DFT results

Within HSE06@PBE, a sheet of HfSeO (+2% biaxial strain in its plane) (remark: doubtful) is found to have an EA of 1.82 eV.
Within SevenNet-0 (machine-learned potential), yttrium scandate (R32) is found to have an average volume per atom of 13.5 Å^3/atom.
As measured, MgZn3O4 (alloy, P63mc) has a band gap of 3.83 eV (film, optical absorption). Within DFT-PBE, MgZn3O4 (P3m1) (-0.5% biaxial strain in the (0001) plane) is found to have a calculated lowest direct bandgap of 1.136 eV.
MgZn2In2O6 (R3m) (+2.4% (0001) biaxial strain) was studied in DFT-PBE, where its calculated VBM–CBM gap equals 0.74 eV.
LaBiFe2O6 (R32) (under an applied pressure of 7.5 GPa) was studied in SCAN, where its net magnetic moment μ equals 0.79 μ_B/atom.
Cs2AgYCl6 (Fm-3m) (+4.5% uniaxial strain along [001]) was studied in DFT-PBEsol, where its hole effective mass (harmonic mean over directions) equals 0.796 m_0, its strain energy per atom equals 4.448 meV/atom and its σ_uniaxial (tensile > 0) equals 1.054 GPa.
Within TPSS, hexagonal rhenium diboride (P63/mmc) (under an applied pressure of 1.5 GPa) is found to have a density of electronic states g(E) within roughly 0.2 eV on either side of the Fermi level of 0.215 states/eV per atom.
When MgSiO3 (enstatite, Pbca) is measured, the band gap is 8.8 eV (300 K, normal-incidence specular reflectance). clinoenstatite (MgSiO3) (P21/c) was studied in optB88-vdW, where its calculated VBM–CBM gap equals 4.72 eV.
AgFeOSe (R3m) was studied in DFT-PBE, where its heat of formation equals -0.30 eV atom⁻¹.
Sr2H3I (P-3m1) (+2% uniaxial deformation along [1-100], cell otherwise fixed) was studied in DFT-PBE (remark: without LO-TO splitting), where its maximum zone-center phonon frequency (no LO-TO splitting) equals 904 cm-1.
LaFe3Sn2 (P6/mmm) was studied in DFT (r2SCAN), where its net magnetic moment μ equals 1.16 μ_B/atom.
Within HSE06@PBE, orthorhombic BaBr2 (Pnma) (at 2 GPa) is found to have a calculated VBM–CBM gap of 5.16 eV.